{"compound": "Y2HgZn3", "space_group": "P6/mmm", "method": "r2SCAN+rVV10", "volume [Å³/atom]": 20.6}
{"compound": "tetragonal RaAc₂Sn₃O₁₀", "space_group": "No. 123", "method": "HSE06", "volume [Å³/atom]": 15.3}
{"compound": "orthorhombic Li₃AlF₆", "method": "r²SCAN", "volume [Å³/atom]": 9.4}
{"compound": "Li2Ti(BO3)2", "space_group": "R-3", "method": "HSE06", "volume [Å³/atom]": 8.9}
{"compound": "hexagonal LiGeCl₃", "space_group": "No. 173", "method": "r²SCAN", "volume [Å³/atom]": 24.7}
{"compound": "monoclinic NaWNF₄", "space_group": "No. 9", "method": "r²SCAN", "volume [Å³/atom]": 15.1}
{"compound": "tetragonal MgRu₄Si₃", "space_group": "No. 123", "method": "r²SCAN", "volume [Å³/atom]": 12.7}
{"compound": "ZrIrSn", "space_group": "P-62m", "method": "r²SCAN", "volume [Å³/atom]": 19.3, "lab value": "volume 18.88 Å³/atom (diffraction)"}